Computed values

With RPBE, we obtain for the (0001) surface of MnPtAl (P63/mmc) a RPBE ΔE_ads(*H) of -0.03 eV.

With DFT (r2SCAN), we obtain for YCu4In (F-43m) (no spin) a G of 57.3 GPa and a Young's modulus of 147 GPa.

With a fit to the RPA's screening (on r²SCAN's bands), we obtain for MgHgSi2O6 (C2/c) a screening wave vector of 1.42 Å⁻¹.

Calculations on Sc2Hf3 (Cmcm) with DFT (PBEsol) yield a total magnetic moment per atom of 0.00 μB per atom.

With DFT (r2SCAN), we obtain for GdKH₄ (No. 62) a total magnetic moment per atom of 0.00 μB per atom.

With DFT (r2SCAN), we obtain for LaAgAlTaO6 (P4/nmm) a self-trapping energy E_ST of a hole of 1.27 eV and a hole polaron level depth (ε_pol − E_VBM) of 1.93 eV.

Calculations on PbTlPt (No. 127) with r²SCAN+rVV10 yield a formation energy of -0.13 eV/atom.

Calculations on dysprosium oxysulfide (No. 164) with DFT (r2SCAN) yield a formation energy of -3.56 eV/atom. As measured, Dy2O2S (P-3m1) has a formation enthalpy of -1762 kJ/mol (powder, average of compiled experimental values).

With DFT (r2SCAN), we obtain for Th₃Si₂ (No. 127) a total magnetic moment per atom of 0.00 μB per atom.

Calculations on a neutral O vacancy in MgHfGe3O9 (R-3) (O-rich) with DFT (r2SCAN) yield an E_f of 5.30 eV.

Calculations on MgFe6Sn6 (Immm) with DFT (r2SCAN) yield a calculated band gap of 0.00 eV.

Calculations on Fe₄CuLiO₈ (No. 96) with r²SCAN+U yield a total magnetic moment per atom of 0.14 μB per atom.

Calculations on ScCsO₂ (No. 166) with DFT (r2SCAN) yield a D_calc of 5.40 g cm⁻³, an energy relative to the most stable decomposition products of 121 meV atom⁻¹ and an E_coh of 5.39 eV/atom.

With hybrid DFT (HSE06), we obtain for Li2Mg3Ge2Se8 (P21) a calculated band gap of 2.24 eV.

Calculations on Na₂Ga₂O₇B₂ (No. 163) with hybrid DFT (HSE06) yield a calculated direct gap E_g^dir of 5.67 eV.

With r²SCAN+rVV10, we obtain for boron monoselenide (No. 36) a volume of 16.6 A^3/atom.